Simulation summary

HSE06 predicts that Ag_{Mg} in trirutile Ta2MgO6 (1 in 4) (remark: doubtful: a hybrid seldom loses a moment, so this one has probably kept a false state from its start) has a theoretical maximum bandgap in the neighbourhood of the Fermi energy of 2.760 eV, a theoretical HOMO-LUMO gap of 0.000 eV, a net spin magnetization integrated over the cell of 0.000 μB and a max. atomic spin moment ms of 0.000 μB. In the lab, Ta2MgO6 (P42/mnm) shows an optical gap of 4.28 eV (at an unstated temperature, from the absorption edge in transmission, on a single crystal).

EAM (force field) predicts that Ag6Cu (R-3m) has an elastic stiffness c44 of 28.25 GPa, a Poisson's ratio (Hill) of 0.366, a polycrystalline longitudinal sound velocity of 3.850 km/s, a polycrystalline transverse sound velocity of 1.769 km/s and an elastic-constant Debye temperature TD of 233.7 K.

MGGAC predicts that a (100)-oriented InRh2Zr2 surface (No. 127) (11.2 Å film) has a DOS within ~0.2 eV of EF of 0.518 states/eV per atom.

vdW-DF2 predicts that pašavaite (Pb2Pd3Te2) has a DOS within ~0.4 eV of EF of 0.324 states/eV per atom.